Calculated properties

boron arsenate (BAsO4) (space group P-43n, no. 218) by r2SCAN meta-GGA → electronic permittivity 2.44, lowest optical vibration 114 cm⁻¹, highest vibration at Γ, with the longitudinal shift 1105 cm⁻¹, width of negative permittivity between 770 and 1250 cm⁻¹ 184 cm⁻¹
SnGeTe2 (space group R3m) by r2SCAN meta-GGA → electronic permittivity 40.03
PbHfO3 (space group R3c) by r2SCAN meta-GGA → electronic permittivity 5.42, lowest optical vibration at Γ 52 cm⁻¹, highest vibration at Γ, with the longitudinal shift 807 cm⁻¹, mean frequency of the polar vibrations 81 cm⁻¹
Li3Sn2Cl7 (space group Cm, no. 8) by DFT (PBEsol) → electronic permittivity 4.38, lowest optical vibration at Γ 23 cm⁻¹, highest vibration at Γ, with the longitudinal shift 394 cm⁻¹, mean frequency of the polar vibrations 37 cm⁻¹
LiBaLaCl6 (space group P3) by r2SCAN meta-GGA → electronic permittivity 3.36
TlCuI2 (space group I4/mcm, no. 140) by r2SCAN meta-GGA → electronic permittivity 6.86
CsLiWO4 (space group Cc) by r2SCAN meta-GGA → electronic permittivity 2.47, lowest optical vibration at Γ 27 cm⁻¹, highest vibration at Γ, with the longitudinal shift 975 cm⁻¹
LiZr2N3 (space group Immm) by r2SCAN meta-GGA → electronic permittivity 8.90, lowest optical vibration at Γ 152 cm⁻¹, highest vibration at Γ, with the longitudinal shift 723 cm⁻¹, mean frequency of the polar vibrations 235 cm⁻¹
Al(N3)Cl2 (space group P-1) by r2SCAN meta-GGA → electronic permittivity 3.10
potassium fluorogermanate (K2GeF6) (space group P63mc, no. 186) by r2SCAN meta-GGA → electronic permittivity 1.99, lowest optical vibration at Γ 52 cm⁻¹, highest vibration at Γ, with the longitudinal shift 642 cm⁻¹, mean frequency of the polar vibrations 126 cm⁻¹
CsTaB2O6 (space group Pmn21, no. 31) by r2SCAN meta-GGA → electronic permittivity 3.21, lowest optical vibration at Γ 14 cm⁻¹, highest vibration at Γ, with the longitudinal shift 1533 cm⁻¹, mean frequency of the polar vibrations 119 cm⁻¹, ions' part of the static permittivity 10.9
tellurium dioxide (TeO2) (space group P3221, no. 154) by r2SCAN meta-GGA → electronic permittivity 4.59, lowest optical vibration at Γ 114 cm⁻¹, highest vibration at Γ, with the longitudinal shift 779 cm⁻¹ [expt.: TeO2 (alpha, tetragonal paratellurite, P41212): electronic permittivity = 5.38 (single crystal, along c, 300 K, FT-IR reflectance)]
antifluorite magnesium germanide by HSE06 hybrid DFT → electronic permittivity 13.54, lowest optical vibration at Γ 217 cm⁻¹, highest vibration at Γ, with the longitudinal shift 269 cm⁻¹ [expt.: electronic permittivity = 13.9]
Ca7Mg5Te4O24 (space group P1) by r2SCAN meta-GGA → electronic permittivity 3.44, lowest optical vibration at Γ 84 cm⁻¹, highest vibration at Γ, with the longitudinal shift 777 cm⁻¹, mean frequency of the polar vibrations 161 cm⁻¹
ZrVO3(PO4) (space group P-3, no. 147) by DFT (PBEsol) → electronic permittivity 3.37, lowest optical vibration at Γ 31 cm⁻¹, highest vibration at Γ, with the longitudinal shift 1150 cm⁻¹, largest principal Born charge of Zr 7.79 e, largest principal refractive index 1.84
KNa2BN2 (space group I4/mmm, no. 139) by r2SCAN meta-GGA → electronic permittivity 3.01, lowest optical vibration 90 cm⁻¹, highest vibration at Γ, with the longitudinal shift 1766 cm⁻¹, polar coupling factor 1/ε∞ − 1/ε0 0.220
PbInCl3 (space group R3c, no. 161) by r2SCAN meta-GGA → electronic permittivity 4.82
cuprous telluride (Cu2Te) (space group Fm-3m, no. 225) by HSE06 hybrid DFT → electronic permittivity 12.85, lowest optical vibration at Γ 93 cm⁻¹, highest vibration at Γ, with the longitudinal shift 142 cm⁻¹ [expt.: Cu2Te (hexagonal, P6/mmm): electronic permittivity = 17]
VReO6 (space group P1) by r2SCAN meta-GGA → electronic permittivity 6.53, lowest optical vibration 135 cm⁻¹, highest vibration at Γ, with the longitudinal shift 1065 cm⁻¹, largest principal refractive index 2.84, largest principal Born charge of V 9.18 e
KNa2AlF6 (space group Fm-3m) by r2SCAN meta-GGA → electronic permittivity 1.80
lanthanum copper oxysulfide (LaCuOS) (space group P4/nmm, no. 129) by r2SCAN meta-GGA → electronic permittivity 6.67, lowest optical vibration 63 cm⁻¹, highest vibration at Γ, with the longitudinal shift 561 cm⁻¹
BaSrO2 (space group R-3m) by r2SCAN meta-GGA → electronic permittivity 3.74, lowest optical vibration at Γ 77 cm⁻¹, highest vibration at Γ, with the longitudinal shift 438 cm⁻¹, mean frequency of the polar vibrations 143 cm⁻¹
NaGeBO4 (space group R3c) by r2SCAN meta-GGA → electronic permittivity 2.40
NaGa5Ti2O12 (space group Pbam, no. 55) by r2SCAN meta-GGA → electronic permittivity 4.07, lowest optical vibration 61 cm⁻¹, highest vibration at Γ, with the longitudinal shift 878 cm⁻¹, largest principal refractive index 2.13, largest principal Born charge of Ti 6.68 e
lead pyrotantalate (Pb2Ta2O7) (space group Cmc21, no. 36) by HSE06 hybrid DFT → electronic permittivity 4.96, lowest optical vibration at Γ 38 cm⁻¹, highest vibration at Γ, with the longitudinal shift 874 cm⁻¹
ordered Ba0.5Ca0.5Ga2O4 (space group Imm2, no. 44) by r2SCAN meta-GGA → electronic permittivity 3.32, lowest optical vibration at Γ 81 cm⁻¹, highest vibration at Γ, with the longitudinal shift 807 cm⁻¹
rhombohedral antimony triiodide (space group R-3, no. 148) by r2SCAN meta-GGA → electronic permittivity 6.78 [expt.: electronic permittivity = 5.3 (in the basal plane)]
CdInGaSe4 (space group I-4, no. 82) by r2SCAN meta-GGA → electronic permittivity 6.82
NaUVO6 (space group Cmcm, no. 63) by r2SCAN meta-GGA → electronic permittivity 3.96
KAg2SbS4 (space group I-42m, no. 121) by r2SCAN meta-GGA → electronic permittivity 6.08
ordered Cs0.2Rb0.4K0.4F (space group Immm, no. 71) by r2SCAN meta-GGA → electronic permittivity 2.09
CsNaPbF6 (space group F-43m) by r2SCAN meta-GGA → electronic permittivity 2.08, lowest optical vibration at Γ 77 cm⁻¹, highest vibration at Γ, with the longitudinal shift 512 cm⁻¹